Calculations on CdZnSeTe [P3m1] (biaxial ε∥ = +3%, (10-10) plane) with Stillinger-Weber (force field) yield a volume of 29.1 A^3/atom.
Calculations on Pd4GeSi3 [Pm] with PET-OMat-S (machine-learned potential) yield a volume of 15.5 A^3/atom.
With PBE, we obtain for Ta3CN2 [Amm2] (+1.5% uniaxial strain along [010]) a volume of 11.7 A^3/atom.
With PBE, we obtain for CuTaO3 [Cmcm] a volume of 16.4 A^3/atom.
With SevenNet-0 (machine-learned potential), we obtain for Mg2HgSeTe2 [P3m1] a volume of 32.7 A^3/atom.
With TPSS, we obtain for In3PAsSb [Imm2] (biaxial ε∥ = -0.75%, (001) plane) a volume of 30.1 A^3/atom.
With LDA, we obtain for beta-Co a volume of 10.0 A^3/atom. Measurements on Co (Fm-3m) find a volume of 11.13 Å³/atom (291 K, diffraction).
With PBEsol, we obtain for InGa2P3 [I-4m2] (uniaxial [100] strain of -1.2%) a volume of 21.6 A^3/atom.
Calculations on Ta5Nb [P2/m] (uniaxial [001] strain of -1.2%) with PBEsol yield a volume of 17.6 A^3/atom.
With SevenNet-l3i5 (machine-learned potential), we obtain for Sr2SnTiO6 [Pmm2] a volume of 13.2 A^3/atom.
Calculations on SnSe [Pm-3m] with PBEsol yield a volume of 23.4 A^3/atom. In the lab, SnSe (Fm-3m) shows a volume of 27.27 Å³/atom (diffraction).
With LDA, we obtain for ordered Ga0.2Al0.8Sb [Imm2] a volume of 28.3 A^3/atom.